Calculations on Ni$_{2}$Fe (space group Cmcm) with PBE yield a ρ of 8.580 g/cc, a ⟨d$_{NN}$⟩ of 2.483 Å, an a of 3.544 Å, a b of 10.65 Å and a c of 3.552 Å. When Ni2Fe (awaruite, Pm-3m) is measured, the density is 8.1 g/cm³ (natural mineral, specific gravity, minor Co, S and SiO2).
With PBE, we obtain for rubidium tetrachloropalladate(II) (Rb$_{2}$PdCl$_{4}$) (space group P4/mmm) a ρ of 2.899 g/cc, a ⟨d$_{NN}$⟩ of 2.648 Å, an a of 7.349 Å, a c of 4.445 Å and a mean distance between the rubidium site and the 8 closest atoms of 3.429 Å. Experiment gives it a = 7.228, c = 4.34 Å (tetragonal).
Calculations on SrNbBiS6 (space group P312) with LDA yield a ρ of 4.590 g/cc, a ⟨d$_{NN}$⟩ of 2.520 Å, an a of 6.896 Å, a c of 5.111 Å and a mean distance between the bismuth site and the 6 closest atoms of 2.752 Å.
With PBEsol, we obtain for FeMnGd$_{2}$Si$_{2}$ (space group P-4m2) a ρ of 7.551 g/cc, a ⟨d$_{NN}$⟩ of 2.542 Å, an a of 3.973 Å, a c of 6.708 Å and a mean distance between the gadolinium site and the 8 closest atoms of 2.937 Å.
Calculations on AlInSbAs (space group R3m) with PBE yield a ρ of 4.734 g/cc, a ⟨d$_{NN}$⟩ of 2.644 Å, an a of 4.362 Å, a c of 21.62 Å and a mean distance between the aluminum site and the 4 closest atoms of 2.628 Å.
With PBE, we obtain for KNaO (space group F-43m) a ρ of 2.284 g/cc, a ⟨d$_{NN}$⟩ of 2.642 Å, an a of 6.100 Å and a mean distance between the potassium site and the 4 closest atoms of 2.642 Å.
With PBE, we obtain for Cd$_{2}$SnTe$_{3}$ (space group I4/mmm) a ρ of 6.769 g/cc, a ⟨d$_{NN}$⟩ of 3.063 Å, an a of 4.384 Å, a c of 18.54 Å and a mean distance between the cadmium site and the 6 closest atoms of 3.091 Å.
With PBEsol, we obtain for ZnN$_{2}$ (space group I4/mmm) a ρ of 3.097 g/cc, a ⟨d$_{NN}$⟩ of 1.381 Å, an a of 4.635 Å, a c of 4.662 Å and a mean distance between the zinc site and the 10 closest atoms of 2.932 Å.
Calculations on Ga$_{2}$PAs (space group Ima2) with PBEsol yield a ρ of 4.772 g/cc, a ⟨d$_{NN}$⟩ of 2.382 Å, an a of 7.845 Å, a b of 7.847 Å and a c of 11.09 Å.
With PBEsol, we obtain for Au$_{4}$BN$_{2}$Cl (space group P4/mmm) a ρ of 11.59 g/cc, a ⟨d$_{NN}$⟩ of 1.997 Å, an a of 4.321 Å, a c of 6.614 Å and a mean distance between the gold site and the 2 closest atoms of 2.229 Å.
Calculations on LiRuPb2 (space group Fm-3m) with PBEsol yield a ρ of 11.57 g/cc, a ⟨d$_{NN}$⟩ of 2.898 Å, an a of 6.693 Å and a mean distance between the lead site and the 8 closest atoms of 2.898 Å.
Calculations on PdNi (space group Pm-3m) with PBE yield a ρ of 10.29 g/cc, a ⟨d$_{NN}$⟩ of 2.586 Å, an a of 2.987 Å and a mean distance between the palladium site and the 8 closest atoms of 2.586 Å.
With PBE, we obtain for hexagonal yttrium oxide sulfide (space group P-3m1) a ρ of 4.842 g/cc, an a of 3.804 Å, a c of 6.619 Å and a mean distance between the yttrium site and the 4 closest atoms of 2.278 Å. In experiments on Y2O2S (P-3m1), the density is 4.9 g/cm³ (Tb-activated phosphor) and a = 3.79, c = 6.596 Å.
With r2SCAN, we obtain for wurtzite MgSe (space group P63mc) a ρ of 3.274 g/cc, a ⟨d$_{NN}$⟩ of 2.570 Å, an a of 4.216 Å, a c of 6.806 Å and a mean distance between the magnesium site and the 4 closest atoms of 2.572 Å. Measurements on it find a = 4.145, c = 6.723 Å (hexagonal). Measurements on MgSe (cubic) find a density of 4.2 g/cm³.
With PBE, we obtain for vanadium disilicide (VSi$_{2}$) (space group I4/mmm) a ρ of 4.623 g/cc, a ⟨d$_{NN}$⟩ of 2.565 Å, an a of 3.139 Å, a c of 7.808 Å and a mean distance between the vanadium site and the 10 closest atoms of 2.576 Å. Experimentally, VSi2 (hexagonal, P6222) has a density of 4.5 g/cm³.
With PBEsol, we obtain for Ti$_{3}$N$_{2}$O$_{3}$ (space group Cmcm) a ρ of 4.031 g/cc, a ⟨d$_{NN}$⟩ of 1.954 Å, an a of 3.811 Å, a b of 9.703 Å, a c of 9.786 Å and a mean distance between the titanium site and the 6 closest atoms of 1.998 Å.
With PBE, we obtain for Tl$_{3}$Pr (space group Pm-3m) (remark: not the ground state) a ρ of 10.92 g/cc, a ⟨d$_{NN}$⟩ of 3.435 Å, an a of 4.858 Å and a mean distance between the praseodymium site and the 12 closest atoms of 3.435 Å. Measurements on it find a = 4.752 Å (diffraction).
With LDA, we obtain for Ga$_{5}$P$_{2}$As$_{2}$Sb (space group I-4m2) a ρ of 5.123 g/cc, a ⟨d$_{NN}$⟩ of 2.408 Å, an a of 3.972 Å, a c of 28.03 Å and a mean distance between the gallium site and the 4 closest atoms of 2.432 Å.
With PBE+D3(BJ), we obtain for trigonal Al₄TeSeS₂ (space group No. 156) a ρ of 3.231 g/cc, a ⟨d$_{NN}$⟩ of 2.440 Å, an a of 3.726 Å, a c of 32.37 Å and a mean distance between the aluminum site and the 4 closest atoms of 2.474 Å.
Calculations on Hg2P3 (space group C2/m) with PBEsol yield a ρ of 7.213 g/cc, a ⟨d$_{NN}$⟩ of 2.389 Å, an a of 5.682 Å, a b of 19.38 Å, a c of 4.340 Å and a lattice parameter β (conventional cell) of 107.8 degrees.
Calculations on VMo$_{2}$NbS$_{8}$ (space group P-6m2) with PBE+D3(BJ) yield a ρ of 4.708 g/cc, a ⟨d$_{NN}$⟩ of 2.401 Å, an a of 3.185 Å, a c of 23.77 Å and a mean distance between the niobium site and the 6 closest atoms of 2.441 Å.
Calculations on Pd$_{3}$Co$_{3}$FeMn (space group R-3m) with PBEsol yield a ρ of 9.971 g/cc, a ⟨d$_{NN}$⟩ of 2.609 Å, an a of 5.239 Å, a c of 12.75 Å and a mean distance between the palladium site and the 12 closest atoms of 2.614 Å.
Calculations on silicon monophosphide (SiP) (space group C2/m) with rVV10 yield a ρ of 2.342 g/cc, a ⟨d$_{NN}$⟩ of 2.294 Å, an a of 15.74 Å, a b of 3.568 Å, a c of 9.315 Å and a lattice parameter β (conventional cell) of 106.0 degrees. Measurements on SiP (Cmc21) find a density of 2.4 g/cm³ (powder).
With r2SCAN, we obtain for lithium indate (LiInO$_{2}$) (space group P6$_{3}$/mmc) a ρ of 4.719 g/cc, a ⟨d$_{NN}$⟩ of 1.880 Å, an a of 3.293 Å, a c of 11.53 Å and a minimum nearest-neighbour distance for In of 2.201 Å.